Simulation summary

- HfSn2O6 in P-31m, +1.2% uniaxial strain along [0001]: DFT (PBEsol) (remark: without LO-TO splitting) highest-frequency Γ mode without LO–TO splitting 701 cm-1
- Bi2Te5 in Fdd2: DFT (PBEsol) calculated smallest direct gap 0.594 eV
- scandium indium aluminum nitride Sc₂InAlN₄ in Cmmm, #65: r2SCAN meta-GGA calculated smallest direct gap 1.335 eV
- Ba₂Ag₂S₂Se in C2/m, #12, -1.5% biaxial strain parallel to (001): optB88-vdW cell volume per atom 29 Å³/atom
- bismuth indate in Pmc2₁, #26: DD-RSH-CAM calculated band gap 4.1 eV
- gallium aluminum nitride GaAl₃N₄ in P-43m, #215, -0.75% biaxial strain parallel to (111): DFT-LDA calculated band gap 3.4 eV; vs experimental value: Al0.75Ga0.25N (alloy, wurtzite, P63mc): band gap = 5.25 eV (film, 300 K, deep-UV photoluminescence)
- ZnMoN2 in P63/mmc, +1% biaxial strain in the (0001) plane: SevenNet-0 (machine-learned potential) cell volume per atom 10 Å³/atom
- copper aluminum diselenide in Pm, #6, under an applied pressure of 0.5 GPa: r2SCAN0 calculated band gap 2.9 eV; vs experimental value: CuAlSe2 (chalcopyrite, I-42d) at ambient pressure: band gap = 2.65 eV (110 K)
- titanium niobium ruthenium nitride TiNb₂RuN₂ in Imm2, #44: r2SCAN meta-GGA formation energy per atom -0.8 eV per atom
- zinc nitride Zn₂N in Pnnm, #58: DFT-LDA minimum optical phonon frequency ω_min at the Γ point (imaginary modes negative) 41.42 cm-1
- GaAl₄SbAs₄ in Imm2, #44, under an applied pressure of 6 GPa: HSE06 hybrid DFT calculated smallest direct gap 1.308 eV
- hafnium germanide HfGe in Fm-3m, #225: DFT-LDA cell volume per atom 19 Å³/atom